Computed values

formula	space group	case	functional	remark	result	experiment
Co₃FeNi₂	P6̄2m, no. 189	-	r²SCAN	-	bulk modulus B 214 GPa	-
AgGe₄Mn₅	Pmm2, no. 25	-	r²SCAN	the magnetic order is undecided	max. atomic moment 3.86 μ_B; magnetization 0.01 T; magnitude of the spin polarization at the Fermi level 2 %; energy of the lowest non-ferromagnetic order relative to the ferromagnetic state -32 meV per magnetic atom	-
F₈Fe₂Mn	Fmmm, no. 69	-	r²SCAN+U	-	magnetization M 0.00 Bohr magnetons per atom	-
Cs₂I₄Sn	Cmce, no. 64	-	r²SCAN+rVV10	-	mass density 4.17 g/cm³; decomposition energy ΔE_d (compound minus competing phases) 31 meV/atom; cohesive energy (E_coh) 2.80 eV per atom	-
Na6Li5Cu3SnTe9	C2221	-	HSEsol	-	magnetization M 0.00 Bohr magnetons per atom	-
C₃Nb₄Si	P6₃/mmc, no. 194	-	r²SCAN with the coupling to phonons	-	electronic specific heat coefficient γ calculated with r2SCAN 14.55 mJ/(mol K²)	-
B₂Mo₂Tc	P4/mbm, no. 127	-	r²SCAN	-	bulk modulus B 327 GPa	-
CMgN₂	I4̄2d, no. 122	-	r²SCAN	-	high-frequency dielectric constant ε_∞ (r2SCAN) 2.78	-
AlFeSb	P3m1, no. 156	-	r²SCAN+rVV10	-	volume per atom 21.6 Å^3/atom	-
ZrTi2C	R-3m	-	r²SCAN	-	volume per atom 15.7 Å^3/atom	-
MoP₂Tc	P6̄m2, no. 187	-	r²SCAN	-	modulus of rigidity 111 GPa; Young's modulus (Y) 287 GPa	-
BaFP	P2₁/m, no. 11	-	r²SCAN	-	E_form -2.49 eV per atom	-
W2SiO6	R3m	-	r²SCAN	-	E_form -2.27 eV per atom	-
Au₂RuTe₃	Pca2₁, no. 29	-	r²SCAN+rVV10	-	E_form -0.08 eV per atom	-
B₃Pd₇	P6₃mc, no. 186	(213̄0)-oriented surface	r²SCAN	-	surface energy σ 1.64 J m⁻²	-
LaCo2AlO5	Cc	-	r²SCAN+U	-	magnetization M 0.00 Bohr magnetons per atom	-
Mg3B2N4	Ibam	-	r²SCAN	-	E_form -1.08 eV per atom	-
HgNiO₆Ti₂	R3̄, no. 148	-	r²SCAN+U	-	modulus of rigidity 38 GPa; Young's modulus (Y) 108 GPa	-
Ga7C	P63/mmc	-	r²SCAN	-	theoretical VBM–CBM gap 0.00 eV	-
GeNi₂V	P6₃/mmc, no. 194	-	r²SCAN	-	modulus of rigidity 81 GPa; Young's modulus (Y) 211 GPa	-
LaBi2ScO6	P1	-	r²SCAN+rVV10	-	E_form -2.59 eV per atom	-
Cl₇FrW	P1̄, no. 2	-	r²SCAN	-	E_form -1.28 eV per atom	-
BiO₃Rh	Cmcm, no. 63	-	SCAN	-	E_form -1.08 eV per atom	-
GaN	P4₂/mnm, no. 136	-	r²SCAN	-	volume per atom 11.9 Å^3/atom	GaN (P63mc): volume = 11.52 Å³/atom (diffraction)
Na3InSnVO6	C2	-	r²SCAN+U	-	modulus of rigidity 67 GPa; Young's modulus (Y) 167 GPa	-
Al₃Cr	I4/mmm, no. 139	-	r²SCAN	-	mass density 3.75 g/cm³; cohesive energy (E_coh) 3.77 eV per atom; density of states at the Fermi energy 0.271 per eV per atom	-
GeHfMn₃Nb	P6₃mc, no. 186	(101̄2)-oriented surface	r²SCAN	-	surface energy σ 2.22 J m⁻²	-
CdCu₂O₄	Fd3̄m, no. 227	-	HSE	-	theoretical VBM–CBM gap 1.35 eV	-
GeVY	I4/mmm, no. 139	-	r²SCAN	-	mass density 5.74 g/cm³; decomposition energy ΔE_d (compound minus competing phases) 25 meV/atom; cohesive energy (E_coh) 4.92 eV per atom; density of states at the Fermi energy 0.35 per eV per atom	-
PtHg2	P4/mmm	-	r²SCAN	-	mass density 14.77 g/cm³; decomposition energy ΔE_d (compound minus competing phases) 19 meV/atom; cohesive energy (E_coh) 2.31 eV per atom; density of states at the Fermi energy 0.30 per eV per atom	density = 15.6 g/cm³ (PtHg2 type, tetragonal, calculated from lattice parameters)
Co₂GeHf	P6₃/mmc, no. 194	-	r²SCAN	-	volume per atom 14.2 Å^3/atom	-
FeGaB	Cmcm	-	r²SCAN	-	magnetization M 0.58 Bohr magnetons per atom	-